Computed values

Task: estimate the r2SCAN+SOC result for WC-type ZrSe [P-6m2].
Answer: formation energy per atom -1.6 eV atom⁻¹

Q: What does AM05 give for tetragonal Y4LaAl5 [P4/mmm] (remark: doubtful: it includes the strain energy of another functional's geometry)?
A: The formation energy per atom is -0.4 eV atom⁻¹.

Q: What does DFT-HSE06 give for Ga2AlBP4 [Amm2] (-1.5% uniaxial strain along [010])?
A: The calculated band gap is 1.6 eV.

Task: estimate the PET-OMAD-S+D3(BJ) (machine-learned potential) result for rhombohedral GaBP2 [R3m].
Answer: lowest optical phonon frequency at Γ (imaginary shown as negative) 110.5 cm^-1, κl,avg (300 K) 59.74 W m-1 K-1, κ_lat ⊥ c at 300 K 62.78 W m-1 K-1, κL along the c axis at 300 K 53.67 W m-1 K-1 and direction-averaged lattice contribution to the thermal conductivity at 300 K with every element isotopically pure 64.26 W m-1 K-1

Q: What does DFT-PBEsol give for TiIrNiGe [I-4m2]?
A: The electronic density of states near the Fermi level (within about 0.2 eV) is 0.852 states/eV per atom and the mean Fermi velocity ⟨vF⟩ is 2.281 10⁵ m/s.

Task: estimate the vdW-DF3-opt1 result for cubic ScPdSn [F-43m] (at the lattice parameters of ScNiSn).
Answer: electronic density of states near the Fermi level (within about 0.2 eV) 0.892 states/eV per atom and mean Fermi velocity ⟨vF⟩ 3.446 10⁵ m/s

Task: estimate the DFT-PBEsol result for cubic Ni2AgSb [Fm-3m].
Answer: lowest optical phonon frequency at Γ (imaginary shown as negative) 139.7 cm^-1

Q: What does optB86b-vdW give for cubic MgZrIrNi [F-43m] (remark: without LO-TO splitting)?
A: The ω_max(Γ) is 298 cm^-1.

Task: estimate the vdW-DF-cx result for monoclinic InGaAlSb3 [Cm] (remark: doubtful: the gap is so narrow that the bands may be inverted).
Answer: hole conductivity effective mass (directional harmonic mean) 0.048 m_0

Q: What does DFT (LDA) give for trigonal TaVCSe2 [P3m1]?
A: The electronic density of states near the Fermi level (within about 0.2 eV) is 0.203 states/eV per atom.

Task: estimate the PET-OMAD-S (machine-learned potential) result for trigonal Zn3Se2Te [P3m1].
Answer: atomic volume 24 A^3/atom

Q: What does rSCAN give for monoclinic MgZn3TeSe3 [Pm] (at the lattice parameters of CdZn3TeSe3)?
A: The calculated Eg (direct) is 1.545 eV.

Q: What does MACE-MPA-0 (machine-learned potential) give for tetragonal W8Al3B [P422] (remark: without LO-TO splitting)?
A: The ω_max(Γ) is 518 cm^-1.

Task: estimate the DFT-r2SCAN result for tetragonal ordered Sc0.2Al0.8N [I-4m2] (-0.75% [100] uniaxial strain).
Answer: calculated Eg (direct) 3.059 eV
Measurements on Sc0.2Al0.8N (wurtzite, P63mc) find a band gap of 5.4 eV (film, optical absorption).

Q: What does SevenNet-l3i5 (machine-learned potential) give for Ti2CuSn [P4/mmm]?
A: The lowest optical phonon frequency at Γ (imaginary shown as negative) is 107.5 cm^-1.

Task: estimate the r2SCAN+rVV10 result for trigonal actinium oxide (Ac2O3) [P-3m1] (at 16 GPa).
Answer: atomic volume 16 A^3/atom
In the lab, Ac2O3 (P-3m1) at ambient pressure shows a volume of 18.16 Å³/atom (diffraction).

Q: What does DFT-PBEsol give for monoclinic LaHS2 [P21/m] (-3% [100] uniaxial strain)?
A: The lowest optical phonon frequency at Γ (imaginary shown as negative) is -179.4 cm^-1.

Task: estimate the PBE0-1/3 result for rhombohedral PbSnSSe [R3m] (under biaxial strain of +2.4% in the (0001) plane) (remark: doubtful: the cells may differ in a second way, such as a distortion that only some of them made, so their differences needn't come from the stated change).
Answer: calculated Eg (direct) 1.322 eV

Q: What does rMS-RPBEl give for cubic TiTaMnNi [F-43m] (at the lattice parameters of TiTaMnIr)?
A: The calculated band gap is 0.0 eV.

Task: estimate the DFT-HSE06 result for orthorhombic WIn2PO8 [Cmmm].
Answer: calculated band gap 0.0 eV

Task: estimate the HISS result for tetragonal KGaTe2 [I4/mcm].
Answer: electron effective mass m* 0.29 m_0

Task: estimate the DFT-r2SCAN result for rhombohedral sodium gallate (NaGaO2) [R-3m] (biaxially strained by +3% in the (0001) plane, cell otherwise fixed).
Answer: static dielectric constant 12

Q: What does PET-OMAD-S (machine-learned potential) give for tetragonal Cd2SnPbBi4 [I-4]?
A: The arithmetic mean of the Voigt and Reuss shear moduli is 9.23 GPa, the modulus of elasticity (Hill average) is 25.37 GPa, the maximum zone-centre vibrational frequency of the computational cell is 141.2 cm^-1, the formation energy referenced to the I-42d phases of CdSnBi2 and CdPbBi2 is -0.190 meV atom⁻¹, the ν_VRH is 0.375 and the longitudinal sound speed in the polycrystalline material is 2.473 km s⁻¹.

Q: What does DFT-r2SCAN give for monoclinic NaAuPbSe2 [P2/c]?
A: The electron effective mass m* is 0.32 m_0.